Simulation summary

crystal; symmetry; system; method; remark; electron band mass [mₑ]; experimental value
Ti₂Ru₃Sb₂; No. 160; -; BLYP; -; 0.68; -
InGaP₂; No. 113; SL with (m, n) = (2, 2); DFT (r2SCAN); -; 0.31; InGaP2 (alloy, F-43m): electron mass = 0.092 m_e (film, optically detected cyclotron resonance)
Rb₂Al₂BiAsH₂; No. 7; SL with (m, n) = (2, 2); DFT-PBEsol; -; 0.12; -
AgAuAl₂S₄; No. 156; SL with (m, n) = (3, 3); DFT-PBEsol; -; 0.43; -
Ga₂AsP; No. 26; SL with (m, n) = (1, 1); r2SCAN+rVV10; doubtful; 0.26; -
MgZnS₂; No. 156; SL with (m, n) = (3, 3); DFT-PBEsol; -; 0.21; -
SrY₂Se₂S₂; No. 10; SL with (m, n) = (3, 3); MS2; -; 0.46; -
zinc gallium selenide (ZnGa₂Se₄); No. 111; -; DFT-PBEsol; -; 0.13; -
Rb₂Pt₃Se₄; No. 69; -; MS2; -; 0.70; -
KNaYb2Se4; P-3m1; 2 + 2 superlattice; r2SCAN-L; -; 0.56; -
KAgBr₂; No. 123; SL with (m, n) = (1, 1); DFT (LDA); -; 0.22; -
MgMnW₂O₈; No. 3; SL with (m, n) = (1, 1); DFT-PBEsol; "not the ground state; doubtful"; 1.94; -